At the r²SCAN+U level, manganese chromium oxide (Mn2CrO6) in #1 shows a largest atom-resolved magnetic moment of 2.61 μ_B, a J_s of 0.00 T and an E(lowest non-FM order) − E(FM) of -12.5 meV per magnetic atom. At the r²SCAN+U+rVV10 level, spinel manganese ferrite shows a largest atom-resolved magnetic moment of 3.98 μ_B, a J_s of 0.76 T and an E(lowest non-FM order) − E(FM) of -177 meV per magnetic atom. Experiment gives it an ordered moment of 4.6 μB (spinel, for Mn, 4.2 K, tetrahedral A-site average, about 81% Mn, rest Fe, neutron diffraction) and a saturation magnetisation of 0.51 T (298 K). At the r2SCAN level, lithium manganese chromium oxide (Li2MnCrO4) in #15 shows a largest atom-resolved magnetic moment of 3.22 μ_B, a J_s of 0.00 T and an E(lowest non-FM order) − E(FM) of -69 meV per magnetic atom. According to r²SCAN+U, VO (vanadium monoxide) in #12 has a largest atom-resolved magnetic moment of 1.85 μ_B and a magnitude of the spin polarization at the Fermi level of 0.0 %. According to r²SCAN+U+rVV10, thallium iron chloride (Tl2FeCl5) in #63 has a largest atom-resolved magnetic moment of 4.02 μ_B, a J_s of 0.00 T and an E(lowest non-FM order) − E(FM) of -71.7 meV per magnetic atom. At the r²SCAN+rVV10 level, trirutile nickel antimonate shows a largest atom-resolved magnetic moment of 1.67 μ_B, a J_s of 0.23 T and an E(lowest non-FM order) − E(FM) of 1 meV per magnetic atom. Measurements on NiSb2O6 (P42/mnm) find an ordered moment of 1.6 μB (for Ni, 1.5 K, neutron powder diffraction). According to r²SCAN+U, Rb5Ni2Pd3F15 in R-3m has a largest atom-resolved magnetic moment of 1.69 μ_B, a J_s of 0.00 T and an E(lowest non-FM order) − E(FM) of -287 meV per magnetic atom. At the r²SCAN+U level, thallium iron chloride (TlFeCl6) in #148 shows a largest atom-resolved magnetic moment of 4.05 μ_B, a J_s of 0.00 T and an E(lowest non-FM order) − E(FM) of -8.3 meV per magnetic atom. At the r²SCAN+U level, sodium strontium vanadium fluoride (Na2Sr3V2F12) in #12 shows a largest atom-resolved magnetic moment of 2.24 μ_B, a J_s of 0.00 T and an E(lowest non-FM order) − E(FM) of -37 meV per magnetic atom. According to r2SCAN, scandium iridium oxide (Sc2IrO6) in #136 has a largest atom-resolved magnetic moment of 1.10 μ_B, a J_s of 0.00 T and an E(lowest non-FM order) − E(FM) of -67 meV per magnetic atom. At the r²SCAN+U level, lithium chromium oxide (LiCr3O8) in #12 shows a largest atom-resolved magnetic moment of 2.33 μ_B, a J_s of 0.00 T and an E(lowest non-FM order) − E(FM) of -3 meV per magnetic atom. According to PBE, intermetallic HfCo3 in #221 has a largest atom-resolved magnetic moment of 1.06 μ_B, a J_s of 0.61 T, a magnitude of the spin polarization at the Fermi level of 91 % and an E(lowest non-FM order) − E(FM) of 32 meV per magnetic atom. Experiment gives HfCo3 (C15, Fd-3m) a saturation moment per atom of 0.09 μB. At the r2SCAN level, gadolinium lutetium gallium oxide (Gd2LuGaO6) in #36 shows a largest atom-resolved magnetic moment of 6.83 μ_B, a J_s of 0.00 T and an E(lowest non-FM order) − E(FM) of -1 meV per magnetic atom. According to r²SCAN+U, Co6Li11O18 in #1 (remark: the magnetic order is undecided) has a largest atom-resolved magnetic moment of 0.92 μ_B and a J_s of 0.00 T. At the r²SCAN+U+rVV10 level, Br2HTlV in #31 shows a largest atom-resolved magnetic moment of 1.89 μ_B, a J_s of 0.00 T and an E(lowest non-FM order) − E(FM) of -186 meV per magnetic atom. At the r2SCAN level, C2FeMnO6 in #13 shows a largest atom-resolved magnetic moment of 4.24 μ_B, a J_s of 0.00 T and an E(lowest non-FM order) − E(FM) of -19 meV per magnetic atom.